When NiLiOS (R3m) (at p = 8 GPa) is calculated with DFT (LDA), the electronic DOS in a window of about ±0.2 eV centered on the Fermi energy is 0.521 states/eV per atom and the Fermi velocity averaged over the Fermi surface is 2.963 10⁵ m/s.
We ran PBE+D3 on BiPrTe2Cl2 (P4mm) (uniaxial strain ∥ [110]: -0.5%) and found that its magnetic moment is 0.3 μ_B/atom.
We ran DFT (PBE) on HFeSe2 (Pnnm) (-1% biaxial strain in the (001) plane) and found that its largest local spin magnetic moment μ_spin is 0.799 μ_B, its strain energy is 1.532 meV/atom and its average in-plane stress (σxx + σyy)/2 (tensile > 0) is -1.993 GPa.
We ran DFT (PBE) on Nb3Ta3As2P4 (Cm) ((001) biaxial strain, ε = -1%) and found that its maximum distance from P to its first-shell neighbors is 2.571 Å and its out-of-plane strain normal to (001) is 0.903 %.
When ordered Hf0.25Ti0.75Si (Pm) is calculated with DFT (PBEsol), the electronic DOS in a window of about ±0.2 eV centered on the Fermi energy is 0.299 states/eV per atom.
When MoLiN2 (R-3m) (constrained to the LiMoO2 lattice) is calculated with LAK, the electronic DOS in a window of about ±0.2 eV centered on the Fermi energy is 0.363 states/eV per atom and the Fermi velocity averaged over the Fermi surface is 4.561 10⁵ m/s.
We ran DFT (LDA) on rutile TiO2 (P42/mnm) ((110) biaxial strain, ε = +3%) and found that its out-of-plane strain normal to (110) is -1.094 %.
We ran PET-MAD-S 1.6 (machine-learned potential) on RuSc3C4 (Immm) ((001) biaxial strain, ε = -1%) and found that its mean atomic volume is 11 Å³/atom. When unstrained RuSc3C4 (Immm) is measured, the volume is 11.51 Å³/atom (293 K, diffraction).